Simulation summary

| Compound | Symmetry | System | measured | Theory | Result |
|---|---|---|---|---|---|
| CoTi5Sb2 | I4/mcm, no. 140 | +3% equibiaxial strain in (100), other strain components zero | - | PBE | mean nearest-neighbour (NN) spacing 2.644 Å; minimum first-shell distance around Co 2.592 Å; largest Co–ligand distance in the first coordination shell 2.609 Å |
| Pd2SeTe | P-6m2, no. 187 | +2% equibiaxial strain in (0001), other strain components zero | - | PBE | average DOS within approximately ±0.2 eV of the Fermi level 0.585 states/eV per atom; strain energy 11.21 meV per atom; ⟨σ∥⟩ (tension positive) 4.175 GPa |
| GaLiO2 | P4/mmm, no. 123 | +1.6% [001] uniaxial strain, lateral dimensions fixed | - | LDA | lowest zone-center optical phonon frequency (negative if imaginary) 161.3 cm⁻¹ |
| CoFeVGe | F-43m, no. 216 | [111] axis strained uniaxially by -0.75% | - | PET-OMat-S (machine-learned potential) | strain energy 0.580 meV per atom; uniaxial stress (tension positive) -2.018 GPa |
| CaHgBi | F-43m | - | - | PBEsol | lowest zone-center optical phonon frequency (negative if imaginary) 83.52 cm⁻¹ |
| MoHfNb2S4Se4 | - | 2D slab | - | LDA | E_vac − E_VBM 6.06 eV |
| Ni4LuP2 | P4_2/mnm, no. 136 | -0.75% biaxial strain parallel to (100) | unstrained Ni4LuP2 (P42/mnm): a = 7.047, c = 3.583 Å (powder X-ray diffraction) | PBEsol | lattice parameter c 3.518 Å; calculated density 9.238 g/cm3; mean nearest-neighbour (NN) spacing 2.324 Å; minimum first-shell distance around Lu 2.747 Å; largest Lu–ligand distance in the first coordination shell 3.128 Å; relative change in the (100) interplanar spacing 0.803 % |
| MgB2Br8 | P-3m1, no. 164 | - | - | PBE+D3(BJ) | volume per atom 30.3 A^3/atom |